DFT results

| Crystal | Symmetry | System | Functional | Remark | Result | measured |
|---|---|---|---|---|---|---|
| Cu4HfSnO8 | P2/m | constrained to the Cd4HfSnO8 lattice | PBE | - | DOS near E_F (about ±0.4 eV) 0.750 states/eV per atom; electron spin polarization in an energy window around E_F -6.19 %; max. atomic spin moment m_s 0.257 μB | - |
| WGa2 | P63/mmc | - | MACE-MPA-0 (machine-learned potential) | - | elastic stiffness coefficient c44 83.65 GPa; Voigt-Reuss-Hill Poisson ratio ν_VRH 0.393 | - |
| half-Heusler TiCoAs | - | shear strain of +3% between the [001] and [110] directions | PET-OMAD-S (machine-learned potential) | - | strain energy 3.550 meV per atom; shear component of the stress tensor 2.634 GPa | - |
| AgNiP | Pnma | - | r2SCAN | doubtful: it includes the strain energy of another functional's geometry | formation enthalpy -0.13 eV/atom | - |
| Sr2ZnP2 | Ibam | - | PET-OMat-S (machine-learned potential) | - | volume per atom 25.4 Å³ per atom | - |
| ZnSiO3 | Imm2 | -1.2% strain applied along the [100] axis | SevenNet-l3i5+D3(BJ) (machine-learned potential) | - | volume per atom 8.8 Å³ per atom | unstrained ZnSiO3 (C2/c): volume = 11.05 Å³/atom (diffraction) |
| BiRuO3 | R3c | - | LDA (VWN) | - | DOS near E_F (about ±0.2 eV) 0.631 states/eV per atom | - |
| YSc2InN4 | I4/mmm | - | PBEsol | - | CBM effective mass 0.30 m0 | - |
| BC2N | P2221 | - | PBEsol+D3(BJ) | - | calculated electronic band gap 1.97 eV | BC2N (phase not stated): band gap = 2.1 eV (indirect, high-resolution EELS) |
| MgCdZn2O4 | Amm2 | +1.5% strain applied along the [010] axis | r²SCAN+D3(BJ) | - | volume per atom 13.4 Å³ per atom | - |
| Zr2V3C2N3 | I4mm | - | PBE | - | ρ 6.341 g/cc; ⟨d_NN⟩ 2.069 angstrom; lattice parameter a 3.109 angstrom; cell parameter along the c axis 21.74 angstrom; avg. NN distance at the V site (6 neighbors) 2.159 angstrom | - |
| NaNbO3 | R3c | +0.8% biaxial strain in the (0001) plane | PBEsol | - | volume per atom 12.0 Å³ per atom | unstrained NaNbO3 (R3c): volume = 11.93 Å³/atom (84 K, diffraction) |
| InBAl2N4 | P3m1 | - | GW (G₀W₀@PBEsol) | - | calculated minimum direct band gap 2.148 eV | - |
| w-AlN | - | -1.5% strain applied along the [11-20] axis | PBE | - | hole conductivity effective mass (directional harmonic mean) 0.724 m0; strain energy 2.494 meV per atom; stress along the uniaxial loading direction (positive for tension) -4.971 GPa | - |
| AgLiS | Cmcm | - | rSCAN | - | CBM effective mass 0.36 m0 | - |
| BaCaSn2O6 | Pm | - | LDA | - | formation enthalpy -2.55 eV/atom | - |
| Pd2NiPtGe4 | Pm | (001) plane strained biaxially by -2.4% | SevenNet-0 (machine-learned potential) | - | strain energy 6.526 meV per atom; mean biaxial stress (tension positive) -2.738 GPa | - |
| PtGe2 | Pnnm | +2% biaxial strain in the (001) plane | r2SCAN | - | longest Ge–X distance (X = first-shell neighbor) 2.574 angstrom; lattice strain perpendicular to the (001) planes -2.494 % | - |
| BiIn2SbTe6 | R3m | -1% biaxial strain in the (001) plane | SevenNet-0+D3(BJ) (machine-learned potential) | - | volume per atom 31.0 Å³ per atom | - |
| PbSb | Fm-3m | - | PBE | - | volume per atom 32.5 Å³ per atom | - |
| TiSi | Cmmm | (100) plane strained biaxially by -2.4% | PBE | - | min. optical phonon freq. at Γ (imag. as negative) 156.8 cm⁻¹ | - |
| Mo3CrN4 | P2/m | (001) plane strained biaxially by +1% | PBEsol | doubtful | longest Mo–X distance (X = first-shell neighbor) 2.194 angstrom; lattice strain perpendicular to the (001) planes -0.533 % | - |
| SnPtS4 | P2/m | - | PBE+D3(BJ) | - | CBM effective mass 0.54 m0 | - |
| Zn4Hg2SeSTe4 | C2 | - | PBEsol | - | hole conductivity effective mass (directional harmonic mean) 0.101 m0 | - |